| formula | space group | case | experimental value | functional | remark | result |
|---|---|---|---|---|---|---|
| PdNiIn2Bi | P3m1 | - | - | WC | - | density of states within about 0.2 eV of the Fermi level 0.517 states/eV per atom |
| LaLuV2O8 (lanthanum lutetium vanadium oxide) | I-4m2, No. 119 | (100) in-plane biaxial strain of -2.4% | - | DD-RSH-CAM | - | theoretical smallest direct gap 6.035 eV |
| TiHf2NbO8 | Cm | +2.4% uniaxial strain along [001] | - | revTPSS | doubtful: the average over energy may be far from the value at the Fermi level itself, and can even change the other way | density of states within about 0.4 eV of the Fermi level 0.508 states/eV per atom |
| CdPbAs2 (cadmium lead arsenide) | Ama2, No. 40 | - | - | MACE-MPA-0 (machine-learned potential) | - | formation energy 0.04 eV/atom |
| intermetallic Nb2V3Mo | R-3m, No. 166 | with the lattice vectors of Nb2Cr3Mo | - | DFT (r2SCAN) | - | density of states within about 0.2 eV of the Fermi level 0.650 states/eV per atom |
| BaBi2In2O7 | R32 | - | - | SCAN+rVV10 | doubtful: it includes the strain energy of another functional's geometry | formation energy -1.65 eV/atom |
| TiMo5 | Cmmm | on the lattice of HfMo5 | - | hybrid DFT (HSE06) | - | theoretical band gap 0.00 eV |
| HfTiGe (hafnium titanium germanide) | P-62m, No. 189 | uniaxially strained by +2% along [11-20] | - | DFT (r2SCAN) | - | density of states within about 0.2 eV of the Fermi level 0.443 states/eV per atom; energy relative to the unstrained cell 4.309 meV/atom; uniaxial stress, positive in tension 4.033 GPa |
| intermetallic SrBa3Au4 | P3m1, No. 156 | - | - | LAK | doubtful: it includes the strain energy of another functional's geometry | formation energy -0.68 eV/atom |
| ZnS (zinc sulfide) | P3m1, No. 156 | (10-10) in-plane biaxial strain of -2% | - | Stillinger-Weber (force field) | - | energy relative to the unstrained cell 5.720 meV/atom; mean in-plane stress, positive in tension -2.548 GPa |
| dhcp cobalt | - | ferromagnetic (11-20) planes stacked antiferromagnetically | Co (Fm-3m): volume = 11.13 Å³/atom (diffraction) | DFT (PBEsol) | - | volume 9.8 Å³/atom |
| MoIrRh3Ni3 | P-4m2 | - | - | MACE-MPA-0 (machine-learned potential) | - | volume 13.3 Å³/atom |
| 1T-hafnium diselenide | - | [11-20]–[1-100] shear strain: +2.25% | unstrained HfSe2 (P-3m1): band gap = 1.1 eV | r2SCAN+D3(BJ) | - | theoretical band gap 0.71 eV |
| Cs2SnF6 (cesium hexafluorostannate) | Fm-3m, No. 225 | - | - | RS-DDH | - | theoretical band gap 11.22 eV |
| Cd3Hg3S2Te4 | Pm, No. 6 | - | - | Stillinger-Weber (force field) | - | volume 30.6 Å³/atom |
| PdMn2B (palladium manganese boride) | Cmcm, No. 63 | - | - | DFT (PBEsol) | not the ground state | density of states within about 0.2 eV of the Fermi level 0.851 states/eV per atom; spin polarisation near the Fermi level 2.89 %; largest spin moment on one atom 1.099 μB |